{"formula": "F1 Na1 Ni1 O4 S1", "sg": "C2/c", "xc": "DFT-r2SCAN", "site magnetic moment (max.) [Bohr magnetons]": 1.67, "μ_0M [T]": 0.00, "energetic preference for ferromagnetism over the lowest-lying alternative ordering [meV per magnetic atom]": -14}
{"formula": "Ca4EuO5", "sg": "I4/m", "xc": "DFT-r2SCAN", "site magnetic moment (max.) [Bohr magnetons]": 6.60, "μ_0M [T]": 0.57, "abs(P(E_F)) [%]": 93, "energetic preference for ferromagnetism over the lowest-lying alternative ordering [meV per magnetic atom]": 4}
{"formula": "Eu1 Mg1 Si1", "sg": "Pnma", "xc": "DFT-r2SCAN", "site magnetic moment (max.) [Bohr magnetons]": 6.83, "μ_0M [T]": 1.14, "abs(P(E_F)) [%]": 100, "energetic preference for ferromagnetism over the lowest-lying alternative ordering [meV per magnetic atom]": 23, "experiment": "ordered moment 6.74 μB (for Eu, 5.5 K, neutron powder diffraction), saturation moment per atom 2.3 μB (powder, 3 K, vibrating sample magnetometry)"}
{"formula": "Cl3 Cr1 Rb1", "sg": "C2/m", "xc": "r²SCAN+U+rVV10", "site magnetic moment (max.) [Bohr magnetons]": 3.42, "μ_0M [T]": 0.00, "energetic preference for ferromagnetism over the lowest-lying alternative ordering [meV per magnetic atom]": -39}
{"formula": "inverse Heusler Mn2RhGa", "sg": "F-43m", "xc": "DFT-r2SCAN", "site magnetic moment (max.) [Bohr magnetons]": 3.85, "μ_0M [T]": 0.14, "abs(P(E_F)) [%]": 4, "energetic preference for ferromagnetism over the lowest-lying alternative ordering [meV per magnetic atom]": -30}
{"formula": "Cr3 O16 Se9 Si11", "sg": "R-3m", "xc": "r²SCAN+rVV10", "site magnetic moment (max.) [Bohr magnetons]": 2.89, "μ_0M [T]": 0.00, "energetic preference for ferromagnetism over the lowest-lying alternative ordering [meV per magnetic atom]": -27}
{"formula": "low-temperature phase MnBi", "sg": "P6_3/mmc", "xc": "r²SCAN+rVV10", "site magnetic moment (max.) [Bohr magnetons]": 4.08, "μ_0M [T]": 0.96, "abs(P(E_F)) [%]": 14, "energetic preference for ferromagnetism over the lowest-lying alternative ordering [meV per magnetic atom]": 100, "experiment": "ordered moment 3.95 μB (NiAs type, for Mn, neutron diffraction), saturation magnetisation 0.78 T (anisotropic permanent magnet sample)"}
{"formula": "F1 N1 V1", "sg": "P4_2/m", "xc": "DFT-PBE", "site magnetic moment (max.) [Bohr magnetons]": 0.86, "μ_0M [T]": 0.35, "abs(P(E_F)) [%]": 100, "energetic preference for ferromagnetism over the lowest-lying alternative ordering [meV per magnetic atom]": 3}
{"formula": "Ba1 Cu1 Gd1 Se3", "sg": "Cmcm", "xc": "r²SCAN+rVV10", "site magnetic moment (max.) [Bohr magnetons]": 6.97, "μ_0M [T]": 0.00, "energetic preference for ferromagnetism over the lowest-lying alternative ordering [meV per magnetic atom]": -1}
{"formula": "Li3Mn3GeAs2", "sg": "P-62m", "xc": "DFT-r2SCAN", "site magnetic moment (max.) [Bohr magnetons]": 3.83, "μ_0M [T]": 0.00, "abs(P(E_F)) [%]": 0.0, "energetic preference for ferromagnetism over the lowest-lying alternative ordering [meV per magnetic atom]": -143}
{"formula": "1T-MnS2", "xc": "DFT-r2SCAN", "remark": "the magnetic order is undecided", "site magnetic moment (max.) [Bohr magnetons]": 3.02, "μ_0M [T]": 0.60, "energetic preference for ferromagnetism over the lowest-lying alternative ordering [meV per magnetic atom]": -0.1, "experiment": "MnS2 (Pa-3): ordered moment 5 μB (for Mn, 4.2 K)"}
{"formula": "Ba1 Mn1 S3", "sg": "P6_3/mmc", "xc": "r²SCAN+rVV10", "site magnetic moment (max.) [Bohr magnetons]": 2.88, "μ_0M [T]": 0.00, "energetic preference for ferromagnetism over the lowest-lying alternative ordering [meV per magnetic atom]": -52.9}
{"formula": "Co1 Li3 O4", "sg": "P2/c", "xc": "r²SCAN+U+rVV10", "site magnetic moment (max.) [Bohr magnetons]": 1.57, "μ_0M [T]": 0.00, "energetic preference for ferromagnetism over the lowest-lying alternative ordering [meV per magnetic atom]": -8}
{"formula": "Cl9 Cu1", "sg": "R-3", "xc": "DFT-PBE", "site magnetic moment (max.) [Bohr magnetons]": 0.64, "μ_0M [T]": 0.00, "energetic preference for ferromagnetism over the lowest-lying alternative ordering [meV per magnetic atom]": -6.9}
{"formula": "Ba1 Co1 F6", "sg": "R-3m", "xc": "DFT-r2SCAN", "site magnetic moment (max.) [Bohr magnetons]": 0.81, "μ_0M [T]": 0.00, "energetic preference for ferromagnetism over the lowest-lying alternative ordering [meV per magnetic atom]": -1}
{"formula": "Cu2 Li3 Mn1", "sg": "Pmmn", "xc": "DFT-r2SCAN", "site magnetic moment (max.) [Bohr magnetons]": 3.94, "μ_0M [T]": 0.00, "abs(P(E_F)) [%]": 0.0, "energetic preference for ferromagnetism over the lowest-lying alternative ordering [meV per magnetic atom]": -24.9}